compound & symmetry & method & bulk modulus [GPa] & measured \\
\hline
monoclinic Pb₆S₂SeTe₃ & Cm & DFT (PBEsol) & 50 & - \\
RaAgSF & P4/nmm & HISS & 54 & - \\
RhCu7 & Fm-3m & DFT (PBEsol) & 182 & - \\
WC-type VN & P-6m2 & r2SCAN meta-GGA & 356 & VN (Fm-3m): bulk modulus = 267.7 GPa (film, from elastic constants measured by line-focus acoustic microscopy) \\